First-principles data

PBEsol+D3(BJ) run on Bi4Sb4SeSTe10 (P1) finished: volume per atom = 30.7 Å³ per atom
LDA run on orthorhombic CGeSi4 (Imm2) finished: volume per atom = 16.6 Å³ per atom
PBEsol run on Ba2ZrTiO6 (Fm-3m) finished: volume per atom = 13.6 Å³ per atom
PBE run on cubic Ag5Na3Se4 (P-43m) finished: volume per atom = 23.2 Å³ per atom
PET-OMAD-S (machine-learned potential) run on monoclinic Bi2Ga3InPSb (Cm) finished: volume per atom = 29.0 Å³ per atom
Stillinger-Weber (force field) run on rhombohedral ordered Cd0.2Hg0.8Te (R3m) finished: volume per atom = 33.8 Å³ per atom
PBE run on orthorhombic CrGeTe2 (Pnnm) finished: volume per atom = 25.5 Å³ per atom
MACE-MPA-0+D3(BJ) (machine-learned potential) run on trigonal CdHgSSe (P3m1) finished: volume per atom = 27.4 Å³ per atom
PBE run on orthorhombic titanium disulphide (Pca2_1) finished: volume per atom = 17.5 Å³ per atom; vs experiment: TiS2 (C2/m): volume = 39.12 Å³/atom (diffraction)
PET-MAD-S 1.6 (machine-learned potential) run on tetragonal C2NTaZr2 (I4/mmm) finished: volume per atom = 12.2 Å³ per atom
PBEsol run on K4PtNiH4 (P4/mmm) finished: volume per atom = 19.4 Å³ per atom
PBEsol run on monoclinic IrNiPt6Si8 (Cm) finished: volume per atom = 14.4 Å³ per atom
PET-MAD-S 1.6 (machine-learned potential) run on RbKAl2F8 (Cmmm) finished: volume per atom = 13.4 Å³ per atom
PBEsol run on monoclinic CdCu4MgSe8Si2 (Pm) finished: volume per atom = 21.8 Å³ per atom
PBE run on orthorhombic O10TiV2W (Pmn2_1) finished: volume per atom = 16.1 Å³ per atom
PET-OMat-S (machine-learned potential) run on In3AsSb2 (I-4m2) finished: volume per atom = 34.2 Å³ per atom
MACE-MPA-0 (machine-learned potential) run on cubic Cu4OS (P-43m) finished: volume per atom = 16.5 Å³ per atom
PBE+D3(BJ) run on monoclinic BiInLiSb7Te14 (Pm) finished: volume per atom = 30.7 Å³ per atom
SevenNet-0 (machine-learned potential) run on tetragonal AgIn8Ni3 (P422) finished: volume per atom = 20.2 Å³ per atom
PET-OMat-S (machine-learned potential) run on Ti3Nb2N5 (Immm) finished: volume per atom = 10.2 Å³ per atom
r2SCAN run on tetragonal Hf2O8SiSn (I-4m2) finished: volume per atom = 11.9 Å³ per atom
PET-MAD-S 1.6 (machine-learned potential) run on Ca4P2O (I4/mmm) finished: volume per atom = 21.6 Å³ per atom
SevenNet-0 (machine-learned potential) run on tetragonal Cd3Cl4F2 (I4/mmm) finished: volume per atom = 28.6 Å³ per atom
r2SCAN run on rhombohedral PbSi9 (R3m) finished: volume per atom = 21.7 Å³ per atom